DFT results

When La2CuBi4 (space group P-4m2) is calculated with r2SCAN, the volume is 30.1 Å3/atom.

Experiment gives BaTiS3 (P63/mmc) a volume of 22.92 Å³/atom (diffraction). When hexagonal barium titanium trisulfide (space group No. 194) is calculated with r²SCAN+rVV10, the volume is 22.8 Å3/atom.